Within PET-MAD-S 1.6 (machine-learned potential), LiLaPt2Al2 (P-3m1, No. 164) is found to have a frequency of the lowest Γ-point optical mode (negative values denote imaginary frequencies) of 62.27 cm^-1. Co3NiIn12 (Amm2) (at 3 GPa) was studied in r²SCAN, where its volume per atom equals 19.9 Å3/atom. CoPd2 (Cmcm, No. 63) was studied in EAM (force field) (remark: without LO-TO splitting), where its highest optical phonon frequency at Γ equals 238 cm^-1. Zr3GeO8 (I-42m, No. 121) (uniaxial strain ε = +0.8% along [001]) was studied in GGA-PBEsol, where its strain energy per atom equals 0.559 meV/atom and its longitudinal stress in uniaxial tension (+) or compression (−) equals 2.292 GPa. Within SevenNet-0 (machine-learned potential), B3 beryllium sulfide (under biaxial strain of -0.75% in the (111) plane) is found to have a volume per atom of 14.4 Å3/atom. LiLu2NbO6 (P21/c, No. 14) (cell parameters taken from LiLa2NbO6) was studied in GGA-PBEsol, where its calculated band-gap energy equals 3.53 eV. Within HSE, Pb4Nb2O9 (P63/m) (on the lattice of Ba4Nb2O9) is found to have a calculated band-gap energy of 3.64 eV. Within GGA-PBEsol, KYNb2O6 (I-42m, No. 121) (cell parameters taken from KLaNb2O6) is found to have a calculated band-gap energy of 0.00 eV. Within HSE, Ag2MgSiO4 (I-4, No. 82) is found to have a volume per atom of 13.1 Å3/atom. Sr3Mg2P4 (C2/m, No. 12) (cell parameters taken from Sr3Mg2As4) was studied in r²SCAN, where its mean distance to the closest neighbouring atom equals 2.720 Å and its avg. 1NN shell distance (P site) equals 2.577 Å. Within MACE-MPA-0 (machine-learned potential), Fe7Ga3 (C2/m, No. 12) is found to have a VRH shear modulus G of 42.38 GPa, a VRH Young's modulus of 115.6 GPa, a Poisson's ratio νH in the Hill approximation of 0.364, an isotropic aggregate VP of 4.970 km/s, an aggregate shear-wave velocity VS of 2.296 km/s and an elastic-constant Debye temperature TD of 332.7 K. TlRuCrO6 (P-31c) was studied in SevenNet-0 (machine-learned potential), where its VRH shear modulus G equals 16.77 GPa, its VRH Young's modulus equals 47.09 GPa, its highest zone-center phonon frequency of the computed cell equals 565.4 cm^-1, its total energy with respect to the P312-ordered phase equals -2.040 meV/atom, its Poisson's ratio νH in the Hill approximation equals 0.404 and its isotropic aggregate VP equals 3.897 km/s. Within HSE, ordered Mg0.5Cd0.5Se (P4/mmm, No. 123) (remark: doubtful: it includes the strain energy of another functional's geometry) is found to have a formation enthalpy of -0.98 eV per atom. ordered Sr0.5Ca0.5Y2O4 (F-43m, No. 216) was studied in GGA-PBEsol, where its volume per atom equals 15.9 Å3/atom. In experiments on CsS3 (P-1), a = 4.658, b = 9.174, c = 11.537 Å (single crystal, 293 K, single-crystal X-ray diffraction, on the paper's own axes) and the density is 3.076 g/cm³ (triclinic). Within GGA-PBEsol, CsS3 (P-1) is found to have a unit-cell edge length a of 4.653 Å, a unit cell dimension b of 9.158 Å, a cell length c of 11.38 Å, a ρ_calc of 3.159 g/cm³ and a mean distance to the closest neighbouring atom of 2.410 Å. Within DFT-LDA, Li2MgSnSe4 (I-4, No. 82) is found to have a hole effective mass (harmonic mean over directions) of 0.489 m_e. Experimentally, unstrained H4MnAs3NS6 (R3) has a volume of 17.63 Å³/atom (93 K, diffraction). H4MnAs3NS6 (R3, No. 146) (under biaxial strain of +2.25% in the (0001) plane) was studied in r²SCAN+rVV10, where its volume per atom equals 18.2 Å3/atom. FeCoPtNi (Pmmm, No. 47) was studied in GGA-PBEsol (remark: without LO-TO splitting), where its highest optical phonon frequency at Γ equals 249 cm^-1. Within vdW-DF3-opt2, Rb2Na2AuBr2Cl (P2/m) is found to have a volume per atom of 33.3 Å3/atom. C4H10N2O4 (P212121, No. 19) (at 8 gigapascals) was studied in PET-MAD-S 1.6+D3(BJ) (machine-learned potential), where its frequency of the lowest Γ-point optical mode (negative values denote imaginary frequencies) equals 67.47 cm^-1. Within rev-vdW-DF2, FeCl2F6 (R-3, No. 148) (remark: doubtful: the average over energy may be far from the value at the Fermi level itself, and can even change the other way) is found to have a density of states N(E) averaged over approximately EF ± 0.2 eV of 0.575 states/eV per atom. Within r²SCAN, Ba2ScBiZr2O9 (Cmmm, No. 65) is found to have an electron band mass of 0.67 m_e. LaRhIn4Si2 (P4/mmm, No. 123) was studied in r²SCAN+SOC, where its formation enthalpy equals -0.41 eV per atom. When SnSe (Pnma) is measured, the formation enthalpy is -88.7 kJ/mol (298.15 K). SnSe (P63mc) was studied in r²SCAN, where its formation enthalpy equals -0.27 eV per atom.